Simulation summary

compound & symmetry & case & method & remark & result & measured \\
\hline
CsK$_{2}$ScP$_{2}$O$_{8}$ & P-3m1 & +2.4% uniaxial strain along [11-20] & DFT (PBEsol) & - & volume 15 Å³/atom & unstrained CsK2ScP2O8 (P-3m1): volume 14.72 Å³/atom (293 K, diffraction) \\
CaScPt$_{2}$Ga$_{2}$ & P-3m1 & - & r2SCAN+rVV10 & doubtful: it includes the strain energy of another functional's geometry & energy of formation -1.1 eV/atom & - \\
AuAg$_{4}$Sn & Pm & - & optB88-vdW & - & density of states within about 0.4 eV of the Fermi level 0.280 states/eV per atom & - \\
Ca3Se2Te & P-3m1 & at 3 GPa & DFT (PBEsol) & without LO-TO splitting & top optical phonon 260 cm-1 & - \\
GaAl$_{2}$P$_{2}$As & I-4m2 & - & GFN1-xTB (tight binding) & - & volume 22 Å³/atom & - \\
Hf$_{2}$VTiN$_{4}$ & Pmm2 & - & optB86b-vdW & doubtful: it includes the strain energy of another functional's geometry & energy of formation -1.7 eV/atom & - \\
Mg$_{2}$SnPbS$_{2}$Se$_{2}$ & Cm & +1% uniaxial strain along [001] & DFT (r2SCAN) & without LO-TO splitting & top optical phonon 290 cm-1 & - \\
CuV$_{2}$O$_{6}$ & P-1 & +0.5% uniaxial strain along [001] & hybrid DFT (HSE06) & - & longest distance from V to its first shell of neighbours 1.979 Å; mean transverse strain -0.130 % & - \\
Rb$_{3}$LaCl$_{6}$ & R-3 & - & DFT (PBEsol) & - & elastic constant C33 15.15 GPa; elastic constant C44 5.55 GPa; Poisson's ratio (Hill average) 0.338; longitudinal speed of sound in a polycrystal 2.734 km/s; transverse speed of sound in a polycrystal 1.353 km/s; elastic Debye temperature 135.4 K & - \\
Al$_{5}$P$_{2}$Sb$_{3}$ & I-4m2 & - & DFT (r2SCAN) & - & lattice constant a 4.166 Å; lattice constant c 29.47 Å; density 3.649 g/cm³; mean distance to the nearest neighbour 2.518 Å & - \\
GaScIn$_{2}$N$_{4}$ & I4/mmm & at 8 GPa & hybrid DFT (HSE06) & - & volume 11 Å³/atom & - \\
AgCuBi & F-43m & - & hybrid DFT (HSE06) & - & volume 21 Å³/atom & - \\
SnGe$_{6}$Si & P3m1 & - & GFN1-xTB (tight binding) & - & lowest optical phonon at the zone centre (negative if imaginary) 31.77 cm⁻¹ & - \\
BaSr$_{4}$N$_{2}$Se$_{2}$ & C2/m & - & MACE-MPA-0 (machine-learned potential) & - & bulk modulus 43 GPa & - \\
K$_{2}$Bi$_{2}$O$_{5}$ & P1 & - & DFT (r2SCAN) & - & static permittivity 11 & - \\
BaYNO & P4/mmm & - & hybrid DFT (HSE06) & - & energy of formation -1.9 eV/atom & - \\
In & Cmcm & - & SevenNet-0 (machine-learned potential) & doubtful: it relaxed to a cell whose proportions differ from the given one's by over 8% & volume 28 Å³/atom & In (I4/mmm): volume 26.02 Å³/atom (diffraction) \\
In2PbBr2I2 & C2/m & +2.4% biaxial strain in the (100) plane & DFT (PBEsol) & - & volume 38 Å³/atom & - \\
Ca$_{2}$AgPtIn$_{4}$ & Amm2 & - & r2SCAN+SOC & doubtful: it includes the strain energy of another functional's geometry & energy of mixing from CaPtIn2 and CaAgIn2 in the Cmcm structure 12.70 meV/atom & - \\
Mg3ZnO4 & C2/m & +0.75% biaxial strain in the (100) plane & HSE06+BSE & - & refractive index at 589 nm with excitons 1.915 & - \\
Ga2Al2AsSb3 & P3m1 & +2% biaxial strain in the (11-20) plane & DFT (r2SCAN) & - & volume 28 Å³/atom & - \\
half-Heusler LaPtBi & F-43m & - & PET-OMAD-S (machine-learned potential) & - & bulk modulus 76 GPa & - \\
KLa$_{2}$FeO$_{6}$ & R-3 & - & rev-vdW-DF2+U & - & largest spin moment on one atom 3.021 μB & - \\
ScWN$_{3}$ & Ama2 & on the lattice of YWN3 & DFT (PBEsol) & without LO-TO splitting & top optical phonon 944 cm-1 & - \\